[PBEsol] ScBiO3 (space group Cc), -1.2% biaxial strain in the (100) plane: a-axis length = 9.885 Å, length of lattice vector b = 5.713 Å, c = 9.901 Å, calculated density = 7.545 g cm⁻³, average nearest-neighbour interatomic distance = 2.100 Å, shortest O–X distance (X in the first shell) = 2.068 Å
[PBEsol] MoW3O12 (space group P4/mmm, #123), -1% (001) biaxial strain: elastic strain energy = 6.686 meV per atom, average in-plane normal stress (+ tensile, − compressive) = -7.193 GPa
[PBEsol] RuNi (space group R-3m, #166): heat of formation = 0.16 eV atom⁻¹
[LDA] Si2C3 (space group I-4m2, #119), +2.4% [001] uniaxial strain, lateral dimensions fixed: effective mass of electrons = 0.37 m_0
[PBEsol] NaBr (space group Fm-3m, #225), using the NaCl cell parameters: static dielectric constant κ = 4.9 [experiment: unstrained NaBr (NaCl structure, Fm-3m): static permittivity = 5.99]
[PBE+D3(BJ)] Pb5AgLa (space group P4/mmm, #123), +1.5% (001) biaxial strain: average DOS within approximately ±0.2 eV of the Fermi level = 0.449 states/eV per atom
[PBEsol] CdLaLiAs2 (space group Pmmm, #47), pressure: 5 GPa: a-axis length = 3.952 Å, length of lattice vector b = 4.108 Å, c = 6.070 Å, calculated density = 6.876 g cm⁻³, average nearest-neighbour interatomic distance = 2.719 Å, mean distance d_avg of the 5 nearest atoms from the As site = 2.650 Å
[PBEsol] rocksalt HfC (space group Fm-3m, #225) (remark: without LO-TO splitting): top zone-centre optical mode = 452 cm-1
[PBEsol] Al3MnO6 (space group R3, #146): average DOS within approximately ±0.2 eV of the Fermi level = 0.438 states/eV per atom, spin polarisation near the Fermi level = 100 %, maximum local spin moment = 3.583 μ_B
[PBEsol] HfSSe, nanosheet: ionisation energy = 5.67 eV
[PET-MAD-S 1.6 (machine-learned potential)] NbTi2Hf3N6 (space group Amm2, #38): Hill shear modulus = 128.5 GPa, E_VRH = 325.5 GPa, Poisson's ratio (Hill) = 0.266, polycrystalline longitudinal sound velocity = 6.283 km s⁻¹, aggregate shear-wave velocity VS = 3.546 km s⁻¹, Debye temperature from elastic wave velocities = 529.0 K
[PBEsol] Sn2Pd4Au3 (space group P-3m1, #164), using the Au3In4Sn2 cell parameters: average DOS within approximately ±0.2 eV of the Fermi level = 0.446 states/eV per atom
[r2SCAN] TiSi3O8 (space group Cmmm, #65): theoretical Eg^dir = 2.228 eV
[SevenNet-l3i5 (machine-learned potential)] Cu4InGa3O8 (space group P-3m1): min. optical phonon freq. at Γ (imag. as negative) = 29.56 cm-1
[PBE] In3PSb2 (space group I-4m2), +1% biaxial strain in the (001) plane: a-axis length = 4.581 Å, c = 19.00 Å, calculated density = 5.154 g cm⁻³, average nearest-neighbour interatomic distance = 2.758 Å, shortest In–X distance (X in the first shell) = 2.670 Å, largest In–ligand distance in the first coordination shell = 2.846 Å
[PBE] tetragonal ZrO2: average volume per atom = 11.5 A^3/atom [experiment: volume = 11.13 Å³/atom (diffraction)]
[MACE-MPA-0 (machine-learned potential)] Zn3Ta (space group Pm-3m, #221): heat of formation = -0.06 eV atom⁻¹
[PBE+U] elpasolite FeLiK2F6 (space group Fm-3m, #225): maximum local spin moment = 4.410 μ_B
[PBEsol] Co2PAs (space group Pmc21, #26), -3.6% equibiaxial strain in (001), other strain components zero (remark: doubtful): elastic strain energy = 47.34 meV per atom
[optB88-vdW] W2Li2O7 (space group P-1, #2), -1% (001) biaxial strain: effective mass of electrons = 3.40 m_0
[LDA] TiZrHf2O8 (space group P2, #3): effective mass of electrons = 0.89 m_0
[PBEsol] GaIn3N4 (space group P3m1): average volume per atom = 14.5 A^3/atom
[rev-vdW-DF2] NiO (space group P4/nmm, #129), using the SnO cell parameters: average DOS within approximately ±0.4 eV of the Fermi level = 0.909 states/eV per atom, spin polarisation near the Fermi level = -43.06 %, maximum local spin moment = 0.880 μ_B [experiment: unstrained NiO (rock salt, Fm-3m): ordered moment = 2 μB (for Ni)]
[PBE] Sn2GeSi5 (space group Cm, #8) (remark: without LO-TO splitting): top zone-centre optical mode = 430 cm-1
[PBEsol] forsterite (Mg2SiO4), pressure: 4.5 GPa: largest Mg–ligand distance in the first coordination shell = 2.178 Å, volume change = -3.281 %
[SevenNet-0 (machine-learned potential)] Zn2SSe (space group P3m1, #156), +2% [11-20] uniaxial strain, lateral dimensions fixed: min. optical phonon freq. at Γ (imag. as negative) = 68.05 cm-1
[r2SCAN] CoLiPO4 (space group I-4, #82): maximum local spin moment = 2.663 μ_B [experiment: CoLiPO4 (Pnma): ordered moment = 3.54 μB (for Co, at a low temperature, by neutron diffraction, on a single crystal)]
[r2SCAN] LaNaGe2O6 (space group I-42m, #121): heat of formation = -2.37 eV atom⁻¹
[GFN1-xTB (tight binding)] SiGe7 (space group P-43m, #215), -1.6% (111) biaxial strain: elastic strain energy = 5.623 meV per atom, average in-plane normal stress (+ tensile, − compressive) = -2.377 GPa
[MACE-MPA-0 (machine-learned potential)] TiZrCaSrO6 (space group P4/n, #85): heat of formation = -3.31 eV atom⁻¹
[MACE-MPA-0 (machine-learned potential)] Al3GaN4 (space group P3m1, #156), -1.5% (0001) biaxial strain: elastic strain energy = 6.816 meV per atom, average in-plane normal stress (+ tensile, − compressive) = -6.867 GPa
[PBEsol] ScBN2 (space group P4/mmm, #123): average band velocity magnitude at EF = 4.626 10⁵ m/s